Simulation summary

crystal	space group	case	method	remark	result	measured
Pt7Ni	Fm-3m	+2% biaxial strain in the (001) plane	HSE	without LO-TO splitting	maximum zone-center phonon frequency (no LO-TO splitting) 199 cm^-1	-
wurtzite gallium(III) phosphide	P6₃mc	-1.5% biaxial strain in the (11-20) plane	HSE	-	calculated E_g^dir 2.060 eV	GaP (wurtzite, P63mc): band gap = 2.13 eV (nanostructure, 4 K)